[DFT-PBEsol] Ta6CP5 [#38]: calculated band gap = 0.0 eV
[DFT-r2SCAN] HfTiZr2Co2Si6 [#8]: calculated band gap = 0.0 eV
[DFT-HSE06] Ni4Co2AuIn3 [#6]: calculated band gap = 0.0 eV
[DFT-HSE06] GdSH [#129]: calculated band gap = 0.3 eV
[HSEsol] CoPtPd2 [#119]: calculated band gap = 0.0 eV
[DFT-r2SCAN] Pd7In [I4/mmm], -1.5% uniaxial strain along [001]: calculated band gap = 0.0 eV
[DFT-r2SCAN] Mg3Cd2Zn3S8 [#8], pressurized to 12 GPa: calculated band gap = 2.8 eV
[SG4] ZrNbGaC [#187], P-6m2-type order, 0% pairs of dissimilar atoms: calculated band gap = 0.0 eV
[DFT-HSE06] Ca2Au5Al2 [#123]: calculated band gap = 0.0 eV
[DFT-HSE06] lithium hexafluoromolybdate(IV) (Li2MoF6) [#149], -1% (0001) biaxial strain: calculated band gap = 2.2 eV
[CAM-B3LYP] selenium (Se) [#20], -0.5% [100] uniaxial strain: calculated band gap = 4.3 eV [experimental value: unstrained Se (P3121): band gap 1.8 eV (0 K)]
[HSE06+D3] C3H3N7S3 [#2]: calculated band gap = 1.9 eV
[DFT-HSE06] TiMo5 [#164]: calculated band gap = 0.0 eV
[HISS] NbNiSi3 [Cmmm], -0.8% uniaxial strain along [001]: calculated band gap = 0.0 eV
[WC] Pt4Zr4CN [#12]: calculated band gap = 0.0 eV
[DFT-HSE06] Pt7NiGe4 [#12], using the Co7NiGe4 cell parameters (remark: doubtful: it relaxed to a cell whose proportions differ from the given one's by over 8%): calculated band gap = 0.0 eV
[r2SCAN-L] CaYZn2Ga2 [#164], (0001)-plane biaxial strain: +2%, cell clamped out of plane: calculated band gap = 0.0 eV
[DFT-PBEsol] tetragonal calcium titanate [#140], +1.6% [100] uniaxial strain: calculated band gap = 2.3 eV [experimental value: unstrained CaTiO3 (perovskite): band gap 3.5 eV (approximate value)]
[HSE06+D3] Xe [Im-3m], +3.6% shear strain between [001] and [110]: calculated band gap = 7.3 eV [experimental value: unstrained Xe (Fm-3m): optical gap 8.37 eV (n=1 exciton in vacuum-ultraviolet absorption)]
[vdW-DF-cx] Sr2FeTaO6 [#123], +1% (001) biaxial strain: calculated band gap = 0.0 eV [experimental value: Sr2FeTaO6 (alloy, Pnma): band gap 2.08 eV (nanostructure, diffuse reflectance)]
[DFT-HSE06] Y3FeMg5 [P-62m] (remark: not the ground state): calculated band gap = 0.0 eV
[WC] Ba6MgAu [#139]: calculated band gap = 0.0 eV
[DFT-HSE06] Rb2CaSe2O8 [#166], -0.75% (0001) biaxial strain: calculated band gap = 6.0 eV
[DFT-HSE06] CaGa4O7 [#15]: calculated band gap = 4.4 eV
[DD-RSH-CAM+SOC] C6H14N2Te10 [#2]: calculated band gap = 1.6 eV
[DFT-r2SCAN] GeIn2S4 [#119], using the GeBi2S4 cell parameters (remark: doubtful: the gap is so narrow that the bands may be crossed or inverted): calculated band gap = 0.0 eV
[rVV10] V3HfSSe7 [Cm]: calculated band gap = 0.0 eV
[DFT-HSE06] CaFeIrGe2 [#119], -0.75% (100) biaxial strain: calculated band gap = 0.0 eV
[HSE06@PBE] cubic hafnium oxide [#225]: calculated band gap = 5.6 eV [experimental value: HfO2 (phase not stated): band gap 6.0 eV (gate oxide)]
[PBEsol+SOC] FeIr2Co [#59]: calculated band gap = 0.0 eV
[DFT-r2SCAN] MoAg [#166]: calculated band gap = 0.0 eV
[LC-ωPBE] stannite-type CuMn2InSe4 [I-42m], -1% uniaxial strain along [110]: calculated band gap = 6.4 eV